formula & space group & system & theory & remark & result & experiment \\
\hline
Cd$_2$Zn$_3$ & P$\bar{3}$m1, No. 164 & - & PET-MAD-S 1.6 (machine-learned potential) & - & lowest zone-center optical phonon frequency (negative if imaginary) 16.68 cm^-1 & - \\
Ba$_2$IrNiO$_6$ & Fm$\bar{3}$m, No. 225 & - & DFT (PBEsol) & - & lowest zone-center optical phonon frequency (negative if imaginary) 121.8 cm^-1 & - \\
BaCu$_4$As$_2$ & Cmmm, No. 65 & -1.2% equibiaxial strain in (100) & PET-OMAD-S (machine-learned potential) & - & lowest zone-center optical phonon frequency (negative if imaginary) 25.47 cm^-1 & - \\
Ba2GaNbO6 & Fm-3m & +3% biaxial strain in the (111) plane & r2SCAN+D3(BJ)-ATM & - & lowest zone-center optical phonon frequency (negative if imaginary) 114.4 cm^-1; average ε$_∞$ 4.752; direction-averaged n(0) 2.180; signed birefringence (n$_ε$ − n$_ω$) -0.025 & - \\
D022 VAl$_3$ & I4/mmm, No. 139 & +0.5% equibiaxial strain in (110) & r2SCAN meta-GGA & - & lowest zone-center optical phonon frequency (negative if imaginary) 225.3 cm^-1 & - \\
ZrCr$_2$Mn & F$\bar{4}$3m, No. 216 & - & HSE06 hybrid DFT & - & lowest zone-center optical phonon frequency (negative if imaginary) 227.4 cm^-1 & - \\
Ti3Ru & Immm & - & DFT (PBEsol) & - & lowest zone-center optical phonon frequency (negative if imaginary) 171.8 cm^-1; λ$_{ep}$ 0.676; 300 K electron mean free path 3.281 nm & - \\
Zr$_2$InAl & P4/mmm, No. 123 & +1% biaxial strain parallel to (100), zero out-of-plane strain & r2SCAN meta-GGA & - & lowest zone-center optical phonon frequency (negative if imaginary) 97.42 cm^-1 & - \\
AlGeTe & R$\bar{3}$m, No. 166 & - & PET-OMat-S+D3(BJ) (machine-learned potential) & - & lowest zone-center optical phonon frequency (negative if imaginary) 39.67 cm^-1 & - \\
Mg$_3$La$_3$Zn$_2$Al & P$\bar{6}$2m, No. 189 & - & HSEsol & - & lowest zone-center optical phonon frequency (negative if imaginary) 71.31 cm^-1 & - \\
InSiS$_3$ & P$\bar{3}$1m, No. 162 & - & rVV10 & - & lowest zone-center optical phonon frequency (negative if imaginary) 44.62 cm^-1 & - \\
RbMg$_4$Sb$_3$ & P4/mmm, No. 123 & at p = 2 GPa & DFT (PBEsol) & - & lowest zone-center optical phonon frequency (negative if imaginary) 58.58 cm^-1 & - \\
NbZr$_2$C & Cmcm, No. 63 & +3% equibiaxial strain in (010) & DFT (PBEsol) & - & lowest zone-center optical phonon frequency (negative if imaginary) 39.12 cm^-1 & - \\
Zr$_2$Si$_2$TeSe & P4mm, No. 99 & +2% biaxial strain parallel to (110), zero out-of-plane strain & DFT (PBEsol) & - & lowest zone-center optical phonon frequency (negative if imaginary) 85.60 cm^-1 & - \\
BiSbAs2 & R3m & -1% uniaxial strain along [1-100] & rVV10 & - & lowest zone-center optical phonon frequency (negative if imaginary) 37.27 cm^-1 & - \\
SrAg$_2$SiS$_4$ & I222, No. 23 & - & HSE06 hybrid DFT & - & lowest zone-center optical phonon frequency (negative if imaginary) 20.39 cm^-1 & - \\
CSi$_{11}$ & P$\bar{4}$m2, No. 115 & - & r2SCAN meta-GGA & - & lowest zone-center optical phonon frequency (negative if imaginary) 102.6 cm^-1; lattice thermal conductivity at 300 K, averaged over x, y and z 32.42 W m⁻¹ K⁻¹; κ$_L$ (⊥ c, 300 K) 33.50 W m⁻¹ K⁻¹; c-axis κ$_{lat}$ at 300 K 30.25 W m⁻¹ K⁻¹; average κ$_L$ at 300 K (isotopically pure) 33.16 W m⁻¹ K⁻¹ & - \\
InLuZn & P$\bar{6}$2m, No. 189 & - & rev-vdW-DF2 & doubtful: the pseudopotential, basis or grid may have caused an error & lowest zone-center optical phonon frequency (negative if imaginary) -66.86 cm^-1 & - \\
LuBrI2 & P21/m & +1.5% biaxial strain in the (010) plane & rVV10 & - & lowest zone-center optical phonon frequency (negative if imaginary) 30.48 cm^-1 & - \\
Ag3Pd & Pm-3m & on the lattice of Ag3Cu & vdW-DF3-opt1 & - & lowest zone-center optical phonon frequency (negative if imaginary) 135.4 cm^-1 & - \\
Au$_7$Pt & Fm$\bar{3}$m, No. 225 & - & PET-OMAD-S (machine-learned potential) & - & lowest zone-center optical phonon frequency (negative if imaginary) 64.04 cm^-1 & - \\
TiReS$_3$Se & P3m1, No. 156 & - & rVV10 & - & lowest zone-center optical phonon frequency (negative if imaginary) 29.66 cm^-1 & - \\
Ba$_2$TlNbO$_6$ & I4/m, No. 87 & - & DFT (PBEsol) & - & lowest zone-center optical phonon frequency (negative if imaginary) 25.51 cm^-1; average ε$_∞$ 5.676; direction-averaged n(0) 2.382; signed birefringence (n$_ε$ − n$_ω$) 0.021 & - \\
Tl2Ga2Se3Te & R3m & - & r2SCAN+D3(BJ) & - & lowest zone-center optical phonon frequency (negative if imaginary) 16.66 cm^-1 & - \\
rock-salt BaO & Fm-3m & +1.2% biaxial strain in the (001) plane & DFT (PBEsol) & - & lowest zone-center optical phonon frequency (negative if imaginary) 12.00 cm^-1; average ε$_∞$ 4.268; direction-averaged n(0) 2.066; signed birefringence (n$_ε$ − n$_ω$) 0.014 & unstrained BaO (Fm-3m): electronic permittivity 3.83, refractive index 1.98 (at 589 nm, made by fusion) \\
FePt3B2 & Fmm2 & - & PET-OMat-S (machine-learned potential) & - & lowest zone-center optical phonon frequency (negative if imaginary) -92.78 cm^-1 & - \\
In$_2$GeF$_4$ & I4/mmm, No. 139 & - & r2SCAN+rVV10 & - & lowest zone-center optical phonon frequency (negative if imaginary) -157.7 cm^-1 & - \\
SrCd$_2$F$_6$ & P$\bar{3}$1m, No. 162 & - & r2SCAN meta-GGA & - & lowest zone-center optical phonon frequency (negative if imaginary) 56.07 cm^-1; average ε$_∞$ 2.217; direction-averaged n(0) 1.489; signed birefringence (n$_ε$ − n$_ω$) -0.049 & - \\
RbAgS & P6$_3$/mmc, No. 194 & - & vdW-DF3-opt2 & - & lowest zone-center optical phonon frequency (negative if imaginary) 52.16 cm^-1 & - \\
YNiB$_2$ & Amm2, No. 38 & at p = 6 GPa & DFT (PBEsol) & - & lowest zone-center optical phonon frequency (negative if imaginary) 154.5 cm^-1 & - \\
AgZrTa & Cmme, No. 67 & - & DFT (PBEsol) & - & lowest zone-center optical phonon frequency (negative if imaginary) 26.79 cm^-1; λ$_{ep}$ 0.962; 300 K electron mean free path 2.508 nm & - \\
Sn2S3Se & P-1 & +1.6% biaxial strain in the (100) plane, other dimensions held & r2SCAN+D3(BJ) & - & lowest zone-center optical phonon frequency (negative if imaginary) 69.14 cm^-1 & - \\